We ran r²SCAN+D3(BJ)+SOC on C$_5$H$_5$Cl$_3$Ti (space group P2$_1$/m) (at p = 1.5 GPa) and found that its calculated band-gap energy is 2.75 eV.
We ran r²SCAN+D3(BJ) on C$_6$H$_{14}$Fe$_2$N$_4$O$_4$Te$_2$ (space group P$\bar{1}$) (remark: doubtful) and found that its electron effective mass is 7.09 mₑ.
When SrPd$_2$In (space group R$\bar{3}$m) is calculated with WC (remark: doubtful: it includes the strain energy of another functional's geometry), the ΔE relative to P63/mmc is 5.58 meV atom⁻¹.
We ran GGA-PBEsol on Hf2Co2Zn (space group Immm) and found that its volume per atom is 15.0 Å³ per atom.
When RuSi (space group P4/nmm) is calculated with r2SCAN meta-GGA, the electronic density of states near the Fermi level (within about 0.2 eV) is 0.443 states/eV per atom and the average Fermi velocity is 4.147 10⁵ m/s.
We ran r2SCAN meta-GGA on NaCaInF$_6$ (space group P3) and found that its electron effective mass is 0.59 mₑ.
When Co3CuNi4 (space group Cm) is calculated with PET-OMat-S (machine-learned potential), the formation enthalpy is 0.04 eV per atom.
We ran r2SCAN meta-GGA on Sc$_5$Ge$_3$ (space group P6$_3$/mcm) (biaxially strained by +3% in the (0001) plane, cell otherwise fixed) and found that its mean in-plane normal stress in the tension-positive convention is 6.777 GPa.
We ran HISS+SOC on CsRbPtC2 (space group P3m1) (remark: doubtful) and found that its hole effective mass m$_h$* harmonically averaged over directions is 0.460 mₑ.
When ZnAg$_3$ (space group Pm$\bar{3}$m) is calculated with MACE-MPA-0 (machine-learned potential), the longitudinal sound velocity v$_l$ (polycrystalline) is 3.471 km/s, the transverse acoustic velocity v$_T$ in polycrystalline form is 1.650 km/s and the θ$_D$^el is 214.3 K.
We ran GGA-PBEsol on Tl$_3$SbF$_6$ (space group R3) and found that its hole effective mass m$_h$* harmonically averaged over directions is 1.885 mₑ.
When Pb2SeTe (space group Fd-3m) is calculated with MACE-MPA-0 (machine-learned potential), the volume per atom is 32.8 Å³ per atom.
We ran RPA@r²SCAN on mercuric sulfide (space group P6$_3$/mmc) and found that its ΔE relative to P3221 is 263.1 meV atom⁻¹.
We ran TASK on RbKNaSb (space group P$\bar{6}$m2) and found that its electron effective mass is 0.27 mₑ.
When hafnium indium carbide MAX phase is calculated with r2SCAN meta-GGA, the volume per atom is 17.5 Å³ per atom.
We ran GGA-PBEsol on NbInF$_3$ (space group Pm$\bar{3}$m) (lattice fixed to that of VInF$_3$) (remark: doubtful: a missing or small moment may come from starting with too little spin, or none) and found that its optical reflectivity at a wavelength of 589 nm is 60.31 %, its refractive index n (λ = 589 nm) is 0.535, its 589 nm extinction coefficient is 1.743, its refractive index n (λ = 193 nm) is 1.626 and its 193 nm extinction coefficient is 0.617.
We ran PET-OMat-S (machine-learned potential) on Co3CuAl4 (space group P2/m) and found that its volume per atom is 12.2 Å³ per atom.
We ran MACE-MPA-0 (machine-learned potential) on ZrCo7 (space group P-6m2) (on the lattice of TiCo7) and found that its isotropic shear modulus μ (Hill approximation) is 74.31 GPa, its polycrystalline Young's modulus (Hill) is 203.5 GPa, its elastic stiffness coefficient c$_{11}$ is 354.6 GPa, its elastic stiffness coefficient c$_{12}$ is 230.8 GPa, its elastic stiffness coefficient c$_{13}$ is 177.6 GPa and its elastic stiffness coefficient c$_{33}$ is 452.9 GPa.
We ran r2SCAN meta-GGA on Nb3Al2 (space group P4/mbm) and found that its lattice constant a is 6.992 Å, its c lattice constant is 3.491 Å, its mass per unit volume is 6.474 g cm⁻³, its mean nearest-neighbour distance is 2.600 Å, its shortest Al–X distance (X in the first shell) is 2.485 Å and its maximum distance from Al to its first-shell neighbors is 2.761 Å.
We ran HSE06 hybrid DFT on Pb$_4$SnSe$_3$Te$_2$ (space group R$\bar{3}$m) and found that its calculated band-gap energy is 0.70 eV.
We ran HSE03 on L10 CoPt (-1.5% equibiaxial strain in (001)) (remark: doubtful: the run may have ended in a false, metastable or unconverged electronic or spin state) and found that its magnetic moment is 1.29 Bohr magnetons per atom. In experiments on unstrained CoPt (P4/mmm), the net moment is 1.2 μB/atom.
We ran r2SCAN meta-GGA on PbSi$_5$Ge$_6$ (space group P3m1) and found that its volume per atom is 22.8 Å³ per atom.
We ran GGA-PBEsol on ZGP (space group Aem2) and found that its volume per atom is 19.8 Å³ per atom. As measured, ZnGeP2 (I-42d) has a volume of 20.05 Å³/atom (diffraction).
When ordered KSbS$_{0.5}$Se$_{1.5}$ (space group P1) is calculated with HSE12s, the calculated direct gap E$_g$,dir is 2.056 eV.